How well do first-principles methods describe high quartz (SiO2)?

### Volume
| source | value | notes |
|---|---|---|
| MACE-MPA-0 (machine-learned potential) | 13.98 Å³/atom | calculated |
| non-SCC DFTB (tight binding) | 13.02 Å³/atom | calculated |
| Tersoff (force field) | 14.28 Å³/atom | calculated |
| SevenNet-l3i5 (machine-learned potential) | 14.02 Å³/atom | calculated |
| PBE | 14.02 Å³/atom | calculated |
| PET-OMAD-S (machine-learned potential) | 13.86 Å³/atom | calculated |
| LDA | 13.4 Å³/atom | calculated |
| rev-vdW-DF2 | 13.83 Å³/atom | calculated |
| vdW-DF-cx | 13.95 Å³/atom | calculated |
| PBE+D3(BJ) | 13.79 Å³/atom | calculated |
| PBEsol | 13.86 Å³/atom | calculated |
| MACE-MPA-0+D3(BJ) (machine-learned potential) | 13.81 Å³/atom | calculated |
| r2SCAN | 13.67 Å³/atom | calculated |
| PET-OMat-S (machine-learned potential) | 14.02 Å³/atom | calculated |
| expt. | 13.23 Å³/atom | diffraction |

### Density
| source | value | notes |
|---|---|---|
| PBEsol | 2.4 g/cm³ | calculated |
| PBE | 2.371 g/cm³ | calculated |
| r2SCAN | 2.433 g/cm³ | calculated |
| LDA | 2.482 g/cm³ | calculated |
| expt. | 2.53 g/cm³ | β-quartz |
| expt. | 2533 kg/m³, or 2.533 g/cm³ | β-quartz, high-temperature phase |
| expt. | 2.52 g/cm³ | α-quartz (high-temperature form) |

### Lattice constant a
| source | value | notes |
|---|---|---|
| PBE | 5.107 Å | calculated |
| r2SCAN | 5.062 Å | calculated |
| LDA | 5.026 Å | calculated |
| PBEsol | 5.086 Å | calculated |
| expt. | 5 Å | high-temperature quartz, high-temperature phase, above 573 C |
| expt. | 4.997 Å | β-quartz, high-temperature phase, listed with 575 C |

### Lattice constant c
| source | value | notes |
|---|---|---|
| PBE | 5.588 Å | calculated |
| LDA | 5.512 Å | calculated |
| PBEsol | 5.566 Å | calculated |
| r2SCAN | 5.544 Å | calculated |
| expt. | 5.5 Å | β-quartz |
| expt. | 5.457 Å | high quartz |
| expt. | 5.47 Å | high quartz (hexagonal), high-temperature form |